formula	space group	case	functional	result	experimental value
Pd$_{7}$Zn$_{6}$PbF$_{42}$	P1	-	r²SCAN0	calculated E$_{g}$ 4.33 eV	-
Mo$_{2}$Ba$_{3}$O$_{9}$	R$\bar{3}$c	(01$\bar{1}$2)-oriented surface, against: GaAs	band alignment (HSE06, as a correction to r²SCAN+U)	barrier height for electron injection from GaAs (HSE06) 1.22 eV; HSE06 VBO for holes coming from GaAs 1.63 eV; limiting band-offset barrier for carriers from GaAs at the most stable face (HSE06) 1.22 eV	-
AuGe$_{16}$F$_{31}$	P1	-	r²SCAN+D4	V/N 16.1 A^3/atom	-
NiScEr	Pm	-	r2SCAN	density 7.37 g/cm^3; energy relative to competing phases 20 meV atom⁻¹; density of states at the Fermi energy 0.99 per eV per atom	-
Ge$_{39}$TcTe$_{8}$Se$_{32}$	P1	-	r2SCAN	rigidity modulus 17 GPa; Young modulus 39 GPa	-
NiZnBa$_{2}$O$_{5}$	P$\bar{6}$m2	-	r²SCAN+U	magnetic moment 0.00 Bohr magnetons per atom	-
magnesium sulphide	R3m	-	HSE06+D3	V/N 16.9 A^3/atom	MgS (Fm-3m): volume 17.61 Å³/atom (diffraction)
Lu3As5O12	P1	-	HSE06	calculated E$_{g}$ 5.01 eV	-
Ba4CuNiTi2O12	C2/m	-	HSE06	calculated E$_{g}$ 0.50 eV	-
SmPd6Ge4 (20-21) surface	#187	-	RPBE	DFT (RPBE) adsorption energy for C* 3.02 eV; DFT-RPBE CH$_{3}$ adsorption energy 0.44 eV; RPBE adsorption energy of C relative to that of CH$_{3}$ 2.59 eV	-
Mo$_{2}$SiTeSe$_{3}$S$_{2}$	P2$_{1}$/c	-	r2SCAN	V/N 26.1 A^3/atom	-
BaMn2AsN	Cmcm	-	r2SCAN	rigidity modulus 49 GPa; Young modulus 117 GPa	-
TaSbO4F2	P-3m1	-	r2SCAN	V/N 14.8 A^3/atom	-
vanadium monoxide	Pmmn	-	r2SCAN	bulk modulus K 187 GPa	-
GaTlO$_{2}$	P2$_{1}$/m	-	r2SCAN	V/N 16.0 A^3/atom	-
Gd$_{3}$Si$_{6}$N$_{11}$	P4bm	-	r2SCAN	density 5.48 g/cm^3; energy relative to competing phases -48 meV atom⁻¹; cohesive energy (E$_{coh}$) 6.15 eV/atom	-